Simulation summary

We ran EAM (force field) on TaPt5 (C2/m) (-3% biaxial strain in the (001) plane) and found that its volume is 15.5 Å³/atom.
When wurtzite CdS (P63mc) (+1.5% biaxial strain in the (11-20) plane) is calculated with MACE-MPA-0 (machine-learned potential), the volume is 26.7 Å³/atom. When unstrained CdS (P63mc) is measured, the volume is 25.12 Å³/atom (diffraction).
When NaBeP (P6̄m2) is calculated with AM05, the volume is 17.4 Å³/atom.
When ScRu₂Si₂ (I4/mmm) is calculated with MACE-MPA-0 (machine-learned potential), the volume is 16.0 Å³/atom.
When Zn₂MgO₃ (P3̄m1) is calculated with rigid-ion Morse (force field), the volume is 9.2 Å³/atom.
We ran PET-OMAD-S (machine-learned potential) on fluorite-type CoSi₂ and found that its volume is 12.5 Å³/atom. As measured, it has a volume of 12.87 Å³/atom (diffraction).
We ran DFT-HSE06 on Au₂GeSSe₂ (Cmc2₁) (remark: doubtful: it relaxed to a cell whose proportions differ from the given one's by over 8%) and found that its volume is 30.5 Å³/atom.
When Si₃H₁₂GaN (R3m) is calculated with r2SCAN+D3(BJ), the volume is 11.8 Å³/atom.
When Y₂TaNbSe₈ (C2) is calculated with DFT-r2SCAN, the volume is 24.9 Å³/atom.
We ran DFT-PBEsol on IrSbP (P21/c) (+1.5% biaxial strain in the (001) plane) and found that its volume is 18.8 Å³/atom.
We ran PET-MAD-S 1.6 (machine-learned potential) on CaTa₂O₆ (C2/m) and found that its volume is 13.7 Å³/atom. Measurements on CaTa2O6 (Pnma) find a volume of 12.41 Å³/atom (diffraction).
When anatase-type ZrO₂ (I4₁/amd) (at 4 GPa) is calculated with DFT-r2SCAN, the volume is 14.1 Å³/atom. As measured, ZrO2 (P21/c) at ambient pressure has a volume of 11.73 Å³/atom (298 K, diffraction).
When ScAg₂In₄ (P4/mmm) is calculated with HISS, the volume is 22.1 Å³/atom.
When Mo₃IrRhAl₃ (P3m1) is calculated with BLYP, the volume is 16.5 Å³/atom.
When CsAgAsCl₆ (C2) (+0.5% uniaxial strain along [001]) is calculated with DFT-PBEsol, the volume is 32.6 Å³/atom.
We ran DFT (LDA) on B₄PAsSb₂ (Pmm2) and found that its volume is 14.7 Å³/atom.
We ran r2SCAN+rVV10 on Zr₃S₂Se₄ (P3̄m1) and found that its volume is 24.7 Å³/atom.
When Ca₂MgS₃ (P3̄m1) is calculated with SevenNet-0 (machine-learned potential), the volume is 21.4 Å³/atom.
We ran DFT-PBEsol on Ag2Bi2S3Se (C2) and found that its volume is 22.4 Å³/atom.
When ScPdCu₂Ni₂ (Imm2) is calculated with DFT-r2SCAN, the volume is 13.0 Å³/atom.
When TiWSSe₃ (P3m1) is calculated with HSE06+D3(BJ), the volume is 19.1 Å³/atom.
We ran r2SCAN-L on PrPt₅ (P6/mmm) and found that its volume is 18.8 Å³/atom. Measurements on it find a volume of 18.10 Å³/atom (diffraction).
We ran DFT-HSE06 on TaPd (P4/nmm) (-1.6% uniaxial strain along [100]) and found that its volume is 16.3 Å³/atom.
We ran DFT-PBEsol on MgAlInS₄ (P222) and found that its volume is 23.1 Å³/atom.
When SnHf₄O₉ (C2) is calculated with DFT-PBEsol, the volume is 15.8 Å³/atom.
When KBaTi₂O₆ (Fm3̄m) is calculated with GAM (remark: doubtful), the volume is 13.0 Å³/atom.
When Ta₂NbSi₂ (P4/mbm) is calculated with optB88-vdW, the volume is 16.0 Å³/atom.
When C49 HfSi₂ (Cmcm) is calculated with SOGGA, the volume is 15.7 Å³/atom. As measured, it has a volume of 16.23 Å³/atom (diffraction).
We ran HSEsol on Ti₂WRh₃ (P4/mmm) and found that its volume is 14.2 Å³/atom.
When Sb₂S₂Te (R3̄m) is calculated with optB86b-vdW, the volume is 26.9 Å³/atom.
When Ga₂Al₂As₃Sb (C2) is calculated with DFT (LDA), the volume is 23.6 Å³/atom.
When Ir₂NiGa (P4/mmm) is calculated with DFT-r2SCAN, the volume is 13.0 Å³/atom.